## Ca7CuPt2O12 in C2, Bi substituting for Pt, 1 in 4
optPBE-vdW results
net spin moment of the cell: 1 μB
largest spin moment on one atom: 0.524 μB

## Ca<sub>2</sub>HfPbO<sub>6</sub> in P2<sub>1</sub>/c
hybrid DFT (HSE06) results
calculated band gap: 4.05 eV

## ScZrS<sub>3</sub> in P-6c2
mBEEF results
density of states within about 0.4 eV of the Fermi level: 0.251 states/eV per atom

## MgZn5S5Te in P3m1, neutral Zn vacancy (site 2 of 5), 48-atom cell
r2SCAN+D3(BJ)-ATM results
remark: doubtful
net spin moment of the cell: 0.222 μB
largest spin moment on one atom: 0.095 μB

## Pb2SeTe in P2/m
DD-r2SCANH results
remark: doubtful: the cells may differ in a second way, such as a distortion that only some of them made, so their differences needn't come from the stated change
calculated widest gap near the Fermi level: 0.906 eV
experimental value: PbSe0.5Te0.5 (alloy, Fm-3m): band gap 0.3 eV (300 K, optical gap)

## tungsten tetraboride in P6<sub>3</sub>/mmc, (10-10) slab, t<sub>film</sub> = 5.1 Å
DFT (r2SCAN) results
mean distance to the nearest neighbour: 1.791 Å
distance between the film's outermost nuclei: 3.359 Å
shortest distance between two atoms: 1.665 Å

## indium vanadate-V, ruthenium atom occupying an indium lattice site, sublattice concentration 1/8
r2SCAN+rVV10 results
net spin moment of the cell: 1 μB
largest spin moment on one atom: 0.716 μB

## InAl<sub>3</sub>P<sub>3</sub>As in P1, tin atom occupying an aluminum lattice site (site 2 of 3), sublattice concentration 1/12
DFT (r2SCAN) results
calculated widest gap near the Fermi level: 1.777 eV
calculated gap between filled and empty levels: 0.000 eV